Calculations on cubic rhenium trioxide (-2.25% uniaxial deformation along [110]) with RPBE yield a lowest optical phonon at the zone centre (negative if imaginary) of 330.2 cm⁻¹.
Calculations on VFe2Cd [Fm-3m] with GGA-PBEsol (remark: doubtful) yield an elastic Debye temperature of 346.6 K.
With GGA-PBEsol, we obtain for ScInN2 [P-4m2] (+0.5% biaxial strain in the (001) plane) a volume of 14.8 Å³/atom.
Calculations on aluminum [Fm-3m, cubic] with r2SCAN+rVV10 yield a density of states within about 0.2 eV of the Fermi level of 0.339 states/eV per atom and a mean Fermi velocity of 15.58 10⁵ m/s.
Experiment gives AgAlS2 (I-42d) a volume of 20.80 Å³/atom (diffraction). Calculations on chalcopyrite AgAlS2 [I-42d] with DFT-LDA yield a volume of 20.1 Å³/atom.
Calculations on zirconium tantalum carbide (ZrTaC2) [P4/mmm, tetragonal] (SL with (m, n) = (1, 1)) with rev-vdW-DF2 yield a volume of 11.9 Å³/atom.
Calculations on intermetallic YHg [Pm-3m, cubic] (cell parameters taken from YZn) with LAK yield a density of states within about 0.2 eV of the Fermi level of 0.704 states/eV per atom and a mean Fermi velocity of 5.147 10⁵ m/s.
Experimentally, TaC (Fm-3m) at ambient pressure has an electron–phonon coupling constant of 0.62. Calculations on rock-salt TaC [Fm-3m] (at 15 GPa) with r²SCAN yield an electron-phonon coupling constant λ of 0.830 and an electrons' mean free path at 300 K of 4.608 nm.